{"formula": "NbAl2Co", "sg": "I4/mmm", "case": "no spin", "xc": "WC", "calculated band gap [eV]": 0.00}
{"formula": "K2InH5", "sg": "P4/mmm", "xc": "PET-OMat-S (machine-learned potential)", "formation energy [eV/atom]": -0.06}
{"formula": "orthorhombic Cu₆GaSb", "sg": "#25", "xc": "r²SCAN", "lattice constant a [Å]": 4.211, "lattice constant b [Å]": 5.488, "lattice constant c [Å]": 4.610, "density [g/cm³]": 8.927, "mean distance to the nearest neighbour [Å]": 2.579, "shortest distance from Ga to its first shell of neighbours [Å]": 2.578}
{"formula": "Y2TiCu6", "sg": "P6/mmm", "xc": "MACE-MPA-0 (machine-learned potential)", "volume [Å³/atom]": 17.0}
{"formula": "trigonal Pd₂Sn₃", "sg": "#164", "case": "fixed Pd₂In₃ cell", "xc": "LDA", "calculated band gap [eV]": 0.00}
{"formula": "TlSeO2F", "sg": "P21/m", "case": "on the lattice of KSeO2F", "xc": "LDA", "calculated smallest direct gap [eV]": 2.330}
{"formula": "tetragonal Hg₂MgSTe₂", "sg": "#119", "case": "-1% isotropic strain within the (110) plane", "xc": "HSE06", "volume [Å³/atom]": 31.3}
{"formula": "hexagonal CaZnOTe", "sg": "#186", "xc": "GGA-PBEsol", "hole mass (harmonic mean over directions) [m_e]": 0.295, "shear modulus (Hill average) [GPa]": 26.53, "Young's modulus (Hill average) [GPa]": 68.54, "elastic constant C11 [GPa]": 107.9, "elastic constant C12 [GPa]": 47.54}
{"formula": "monoclinic RbUO₃Cl", "sg": "#11", "case": "uniaxially strained by +3% along [100]", "xc": "r²SCAN+SOC", "volume [Å³/atom]": 21.5, "experiment": "unstrained RbUO3Cl (P21/m): volume = 20.88 Å³/atom (296 K, diffraction)"}
{"formula": "monoclinic Hf₂Ti₂SnS₁₀", "sg": "#12", "case": "pressure: 6 GPa", "xc": "r²SCAN+D3(BJ)", "volume [Å³/atom]": 18.9}
{"formula": "hexagonal Ni₇Sn", "sg": "#187", "case": "-2.4% isotropic strain within the (0001) plane", "xc": "SevenNet-0 (machine-learned potential)", "energy relative to the unstrained cell [meV/atom]": 15.65, "mean in-plane stress, positive in tension [GPa]": -9.470}
{"formula": "Ga4TaNb3O16", "sg": "C2", "case": "-3.6% uniaxial strain along [001]", "xc": "PET-OMat-S+D3(BJ) (machine-learned potential)", "volume [Å³/atom]": 10.7}
{"formula": "Sc4As2Se3", "sg": "C2/m", "case": "+1.5% uniaxial strain along [010]", "xc": "GGA-PBEsol", "volume [Å³/atom]": 22.2}
{"formula": "monoclinic Ir₃Pt₂Ni", "sg": "#12", "xc": "r²SCAN", "calculated band gap [eV]": 0.00}
{"formula": "TiS", "sg": "P-6m2", "case": "at 8 GPa", "xc": "GFN1-xTB (tight binding)", "density of states within about 0.2 eV of the Fermi level [states/eV per atom]": 1.559, "mean Fermi velocity [10⁵ m/s]": 0.695}
{"formula": "orthorhombic Rb₂Ag₂HfO₄", "sg": "#21", "xc": "GW (G0W0 from HSE06)", "calculated smallest direct gap [eV]": 3.473}